Calculated properties

Task: estimate the PBEsol result for monoclinic CoPt2NiSi4 (space group Pm) (uniaxial [001] strain of +1%).
Answer: volume 13.2 A^3/atom

Task: estimate the r2SCAN+rVV10 result for monoclinic La2BiAlO6 (space group C2/m).
Answer: harmonic mean of the directional hole effective masses 1.963 m_e

Q: What does PW91 give for AuCuSb (space group Pmm2)?
A: The near-Fermi-level density of states (DOS, window half-width ≈ 0.2 eV) is 0.363 states/eV per atom.

Task: estimate the rigid-ion Morse (force field) result for Zn2SnGeO6 (space group R3) (remark: without LO-TO splitting).
Answer: highest phonon wavenumber at q = 0 (without LO–TO splitting) 842 1/cm

Q: What does rev-vdW-DF2 give for trigonal GeSc4Te7 (space group P-3m1)?
A: The crystal density is 5.434 g cm⁻³, the average nearest-neighbour interatomic distance is 2.888 Å, the a is 4.130 Å, the c-axis lattice parameter is 23.70 Å and the average distance from the Sc site to its 6 nearest neighbors is 2.942 Å.

Q: What does optB88-vdW give for tetragonal CaAgCoAs2 (space group I-4m2) (biaxial ε_∥ = -1.5%, (001) plane)?
A: The total magnetic moment per atom is 0.00 μ_B/atom.

Task: estimate the PBE+U result for monoclinic VNb2O7 (space group Cm).
Answer: ΔE_f -2.86 eV per atom

Task: estimate the r2SCAN result for cubic potassium selenide (space group Fm-3m) (same cell size and shape as K2Te).
Answer: computed minimum direct band gap 2.168 eV

Task: estimate the PBE0 result for rock-salt calcium oxide (space group Fm-3m).
Answer: computed VBM–CBM gap 6.45 eV
In experiments on it, the band gap is 6.9 eV (rocksalt).

Task: estimate the MACE-MPA-0 (machine-learned potential) result for trigonal SnPb3C4 (space group P3m1).
Answer: ΔE_f 1.25 eV per atom

Q: What does r2SCAN give for tetragonal Fe2CoPd (space group P4/mmm) (biaxial ε_∥ = -1.5%, (001) plane)?
A: The total magnetic moment per atom is 2.05 μ_B/atom.

Q: What does PBEsol give for tetragonal Sn2PbSi (space group P-4m2)?
A: The volume is 31.8 A^3/atom.

Task: estimate the rev-vdW-DF2 result for tetragonal InYAl2N4 (space group P-42m).
Answer: lowest optical phonon frequency at Γ (imaginary shown as negative) 133.2 1/cm

Task: estimate the PBE result for tetragonal YTaCu2Si4 (space group P4mm) (biaxial ε_∥ = +1.6%, (110) plane).
Answer: near-Fermi-level density of states (DOS, window half-width ≈ 0.2 eV) 0.277 states/eV per atom, elastic strain energy 6.247 meV/atom and mean in-plane stress σ_∥ (positive = tensile) 3.782 GPa

Task: estimate the PBE result for rhombohedral KLaO2 (space group R-3m).
Answer: crystal density 4.593 g cm⁻³, average nearest-neighbour interatomic distance 2.576 Å, a 3.731 Å, c-axis lattice parameter 18.89 Å and average distance from the La site to its 6 nearest neighbors 2.466 Å
In the lab, it shows a density of 4.68 g/cm³ (α-NaFeO2 type, powder, directly measured, not X-ray density) and a = 3.7, c = 18.71 Å (α-NaFeO2 type, X-ray powder diffraction).

Task: estimate the PBE result for tetragonal HfVN2 (space group P4/mmm) (remark: not the ground state).
Answer: ΔE_f -1.32 eV per atom

Q: What does PBEsol give for tetragonal YNi2Si2 (space group I4/mmm) (uniaxially strained by +2% along [001], zero transverse strain)?
A: The near-Fermi-level density of states (DOS, window half-width ≈ 0.2 eV) is 0.660 states/eV per atom, the elastic strain energy is 4.416 meV/atom and the uniaxial stress σ (positive in tension) is 4.495 GPa.

Q: What does HSE06 give for cubic double perovskite strontium nickel tungstate?
A: The largest atomic spin magnetic moment is 1.724 μB.
Measurements on Sr2NiWO6 (tetragonal B-site ordered double perovskite, I4/m) find an ordered moment of 1.9 μB (for Ni, 1.5 K, neutron powder diffraction).

Q: What does PBE give for wurtzite zinc oxide (space group P6_3mc) (remark: without LO-TO splitting)?
A: The highest phonon wavenumber at q = 0 (without LO–TO splitting) is 509 1/cm.
In experiments on it, the highest zone-centre phonon is 552 cm⁻¹ (the silent B1 mode, at 10 K, by inelastic neutron scattering, on a single crystal).

Task: estimate the rev-vdW-DF2 result for hexagonal WReS4 (space group P-6m2).
Answer: a 3.182 Å, c-axis lattice parameter 12.21 Å, crystal density 7.731 g cm⁻³ and average nearest-neighbour interatomic distance 2.411 Å

Q: What does PBE give for monoclinic Ru2Pt (space group C2/c)?
A: The near-Fermi-level density of states (DOS, window half-width ≈ 0.2 eV) is 1.058 states/eV per atom, the direction-averaged Drude plasma frequency is 4.731 eV and the (ρλ)_avg over directions is 8.115 10⁻¹⁶ Ω m².

Q: What does PBE give for orthorhombic GeSi3O8 (space group Cmmm) (biaxial ε_∥ = -0.8%, (001) plane)?
A: The harmonic mean of the directional hole effective masses is 1.249 m_e.

Task: estimate the PBE+D3(BJ) result for Mo2S3Se (space group P3m1).
Answer: electron effective mass m* 0.57 m_e

Q: What does MEAM (force field) give for hcp rhodium (external pressure of 6 GPa)?
A: The lowest optical phonon frequency at Γ (imaginary shown as negative) is 175.5 1/cm.

Task: estimate the MACE-MPA-0 (machine-learned potential) result for trigonal CoPdGe (space group P3m1) (remark: without LO-TO splitting).
Answer: highest phonon wavenumber at q = 0 (without LO–TO splitting) 212 1/cm

Q: What does PBE give for monoclinic TiTaWVC2 (space group Pm) (uniaxial [100] strain of +0.75%)?
A: The near-Fermi-level density of states (DOS, window half-width ≈ 0.4 eV) is 0.484 states/eV per atom, the elastic strain energy is 0.711 meV/atom and the uniaxial stress σ (positive in tension) is 2.747 GPa.

Task: estimate the PW91 result for cubic barium titanate (space group Pm-3m).
Answer: volume 13.0 A^3/atom
Experiment gives it a volume of 12.89 Å³/atom (diffraction).

Task: estimate the r2SCAN result for Fe (space group Im-3m).
Answer: near-Fermi-level density of states (DOS, window half-width ≈ 0.2 eV) 0.738 states/eV per atom, ⟨v_F⟩ 4.569 10⁵ m/s, spin polarisation near the Fermi level -65.29 % and largest atomic spin magnetic moment 2.794 μB
Experiment gives Fe (Im-3m) an ordered moment of 2.2 μB (for Fe, polarized neutron diffraction).

Q: What does PBE give for rhombohedral CdZnSn2O6 (space group R3) (biaxial ε_∥ = -2.4%, (0001) plane)?
A: The volume is 12.4 A^3/atom.

Task: estimate the LDA result for hexagonal ZrVS4 (space group P-6m2) (biaxial ε_∥ = +0.5%, (0001) plane).
Answer: total magnetic moment per atom 0.08 μ_B/atom

Q: What does PET-OMat-S (machine-learned potential) give for orthorhombic In2Al2As3P (space group Fmm2)?
A: The volume is 25.6 A^3/atom.

Task: estimate the PBEsol result for orthorhombic W2Mo (space group Fmmm) (uniaxial [010] strain of +1.5%).
Answer: near-Fermi-level density of states (DOS, window half-width ≈ 0.2 eV) 0.504 states/eV per atom, ⟨v_F⟩ 7.592 10⁵ m/s and uniaxial stress σ (positive in tension) 5.818 GPa